Calculated properties

Formula, Space group, System, experimental value, Theory, Remark, Result
La4FeSb2Se10, Pbcm, -, "a = 15.596, b = 7.869, c = 13.96 Å (293 K, diffraction, on the paper's own axes)", HSEsol, -, lattice constant a 15.466 Å; lattice constant b 7.838 Å; lattice constant c 13.811 Å
LiMgVO4, Cmcm, -, -, RPBE, -, energy of formation -2.4 eV/atom
CaSnO3, Pnma, -, "a = 3.93 Å (perovskite, cubic perovskite cell, on the paper's own axes)", rev-vdW-DF2, -, lattice constant a 5.718 Å; lattice constant b 7.927 Å; lattice constant c 5.531 Å
In4Se3, Pnnm, -, -, PBE+D3, -, energy of formation -0.4 eV/atom
ZnCo2O4, Fd-3m, on the r2SCAN+U structure, "ZnCo2O4 (Fd-3m): optical gap 2.26 eV (film, optical transmission)", r2SCANh, -, computed band gap 3.1 eV
BaMgF4, Cmc21, -, -, PBE, -, energy of formation -3.7 eV/atom
Tl2CdSnSe4, I-42m, -, "band gap 1.32 eV (300 K, optical absorption)", optB88-vdW, -, computed least direct gap 0.71 eV
rock-salt BaO, Fm-3m, -, zone-centre TO phonon 132 cm⁻¹ (cubic), HSEsol, -, TO phonon at Γ 106 cm⁻¹
Au2HfAl, Fm-3m, -, -, r²SCAN, -, volume 18 Å³/atom
Be3Al2Si6O18 beryl, -, -, -, r²SCAN, -, cohesive energy 6.42 eV per atom
tetragonal LiLuF4, -, -, band gap 11.0 eV (scheelite), rev-vdW-DF2, -, computed band gap 7.3 eV
ZrIr, Pm-3m, -, -, RPBE, -, spin moment of Ir 0.00 μB
B2 ScAl, Pm-3m, -, -, PBEsol, -, energy of formation -0.5 eV/atom
CoS2, Pa-3, -, "saturation moment per atom 0.3033 μB (pyrite, single crystal, magnetometry)", r2SCAN+rVV10, -, net moment 0.3 μB/atom
Be4B, P4/nmm, -, -, rVV10, -, elastic constant C33 315 GPa; elastic constant C44 177 GPa; elastic constant C66 106 GPa
scheelite-type PbWO4, -, -, -, revPBE, -, elastic constant C33 74.2 GPa; elastic constant C44 17.6 GPa; elastic constant C66 26.6 GPa
NaLuS2, R-3m, using the r²SCAN-relaxed structure, -, CAM-B3LYP, -, computed least direct gap 7.28 eV
ilmenite-type MgSiO3, -, -, "formation enthalpy -1486.6 kJ/mol (ilmenite, 298 K)", HSEsol, -, energy of formation -2.9 eV/atom
InF3, R-3c, using the r²SCAN-relaxed structure, band gap 8.2 eV, "r2SCAN with independent particles and HSE06's gap, where absorption reaches 1 per μm", -, computed optical gap 6.71 eV
theta-CuAl2, -, -, "a = 6.07, c = 4.87 Å (θ)", r2SCAN+rVV10, -, lattice constant a 5.986 Å; lattice constant c 4.793 Å
CsDyCdSe3, Cmcm, -, "band gap 2.57 eV (single crystal, (010) face)", revPBE, 4f levels left out, computed band gap 2.1 eV
NbFeSb, F-43m, -, -, PBE0, -, computed least direct gap 2.84 eV
1T-CrTe2, P-3m1, -, "a = 3.79, c = 6.1 Å (1T, quoted from earlier experiment)", rVV10, -, lattice constant a 3.878 Å; lattice constant c 6.179 Å
hexagonal LuMnO3, P63cm, -, "a = 6.046, c = 11.394 Å (hexagonal YMnO3 type)", r2SCAN+D4, -, lattice constant a 5.992 Å; lattice constant c 11.374 Å
MgB4, Pnma, -, volume 9.04 Å³/atom (diffraction), "PET-MAD (a learned potential that was trained on r2SCAN), at its own relaxed structure and not DFT's", -, volume 9 Å³/atom
chalcopyrite AgAlS2, -, -, "a = 5.695, c = 10.26 Å", revTPSS, -, lattice constant a 5.739 Å; lattice constant c 10.321 Å
rock-salt SrSe, -, -, zone-centre TO phonon 141 cm⁻¹, "PET-OMAD, harmonic, on a structure that the potential relaxed and DFT didn't", -, TO phonon at Γ 135 cm⁻¹
hexagonal CrH, P63/mmc, -, "formation enthalpy -6 kJ/mol, or -0.031 eV/atom (298 to 423 K)", r2SCAN0, -, energy of formation 0.0 eV/atom
orthorhombic BaI2, Pnma, -, "a = 8.922, b = 5.304, c = 10.695 Å (quoted from Brackett et al., on the paper's own axes)", PBE, -, lattice constant a 8.972 Å; lattice constant b 5.429 Å; lattice constant c 10.841 Å
orthorhombic GdFeO3, -, -, "highest zone-centre phonon 640.5 cm⁻¹ (powder, 80 K, Raman)", rev-vdW-DF2, without LO-TO splitting, top optical phonon 553 cm-1
rock-salt BaTe, Fm-3m, -, volume 42.62 Å³/atom (diffraction), HSE06+D3, -, volume 41 Å³/atom
orthorhombic SrZrO3, Pnma, using the r²SCAN-relaxed structure, -, PBE0, -, computed least direct gap 6.11 eV